Benchmark for Ag2Nb(S2)(P2S6) (Pnma)

### Volume
| source | value | notes |
|---|---|---|
| revPBE | 23.61 Å³/atom | calculated |
| PBE0 | 21.91 Å³/atom | calculated |
| vdW-DF-cx | 20.66 Å³/atom | calculated |
| PBE | 22.28 Å³/atom | calculated |
| revPBE+D3 | 19.78 Å³/atom | calculated |
| BEEF-vdW | 22.69 Å³/atom | calculated |
| optB86b-vdW | 21.04 Å³/atom | calculated |
| SCAN | 21.39 Å³/atom | calculated |
| r²SCANh | 21.58 Å³/atom | calculated |
| PBEsol | 20.65 Å³/atom | calculated |
| AM05 | 21.17 Å³/atom | calculated |
| r2SCAN | 21.61 Å³/atom | calculated |
| PBE+D3 | 20.56 Å³/atom | calculated |
| HSE06 | 21.96 Å³/atom | calculated |
| lab | 20.92 Å³/atom | diffraction |